Calculated properties

At the GGA-PBE level, the monoclinic ZrTiS4(0 1 0) surface (P21/m, No. 11) (3.7-Å-thick slab) shows a CBM depth below vacuum of 4.94 eV.

According to GGA-PBEsol, the monoclinic HfTiSi2(0 1 0) surface (P21/m, No. 11) (5.6-Å-thick slab) (remark: doubtful: it includes the strain energy of another functional's geometry) has a surface formation energy of 2.15 J/m².

At the GGA-PBEsol level, Mn2SSe (R-3m) shows a largest on-site spin moment of 3.906 μB.

According to GGA-PBEsol, monoclinic AlGaAs2 (Cm, No. 8) has an enthalpy of formation of -0.37 eV/atom.

At the LDA level, a neutral Sb monovacancy (next to 1 B and 3 Ga) in rhombohedral GaBSb2 (R3m, No. 160) (28-atom supercell) shows a density of states N(E) averaged over approximately E_F ± 0.4 eV of 0.184 states/eV per atom.

According to GGA-PBEsol, a slab cut parallel to the (11-20) plane of CsKBr2 (thickness of about 7 Å, with substitution of the outermost Cs by Rb) has an average distance from each atom to its closest neighbor of 3.205 angstrom, a thickness between the outermost atoms of 4.452 angstrom and a substituent–host nearest-neighbor distance in the film of 3.290 angstrom.

At the GGA-PBE level, the germanium-I(0 0 1) surface (slab thickness 8.6 Å, H-passivated) shows a surface energy referenced to the bulk and molecular H2 of 0.617 J/m².

According to r²SCAN, the hexagonal Na2ThF6(10-10) surface (P-62m, No. 189) (5.2-Å-thick slab) has a calculated min. direct gap of 7.164 eV.

At the GGA-PBEsol level, TiVMnFe (P4mm) shows a lattice parameter a of 2.871 angstrom, a cell parameter along the c axis of 5.772 angstrom, a mass per unit volume of 7.314 g/cm³, an average distance from each atom to its closest neighbor of 2.469 angstrom and a mean Fe–neighbor distance (14 nearest neighbors) of 2.661 angstrom.

At the GGA-PBE level, MnP-type platinum monogermanide (remark: doubtful: it includes the strain energy of another functional's geometry) shows an enthalpy of formation of -0.46 eV/atom. As measured, it has a formation enthalpy of -0.4705 eV/atom (direct synthesis calorimetry).

At the LDA level, ThCr2Si2-type LaPd2As2 shows a density of states N(E) averaged over approximately E_F ± 0.2 eV of 0.313 states/eV per atom.

According to r²SCAN, the orthorhombic stannic oxide(0 1 0) surface (Pbca, No. 61) (4.8-Å-thick slab) has an ionisation energy of 8.62 eV. Experimentally, SnO2 (rutile, P42/mnm) has an ionisation energy of 8.5 eV.

According to LDA, rhombohedral HgGeSb2 (R3m, No. 160) has an enthalpy of formation of 0.16 eV/atom.

According to MACE-MPA-0 (machine-learned potential), the trigonal PdNiBi2(11-20) surface (P-3m1, No. 164) (4.2-Å-thick slab) has a surface formation energy of 0.55 J/m².

At the GGA-PBE level, the trigonal SiGe(11-20) surface (P3m1, No. 156) (slab thickness 7.8 Å, H-passivated) shows an ionisation energy of 4.58 eV.

According to PW91, a (1 0 0)-oriented surface of tetragonal potassium tetrachloroaurate(III) (I4/mcm, No. 140) (10.6-Å-thick slab) has a CBM depth below vacuum of 5.55 eV.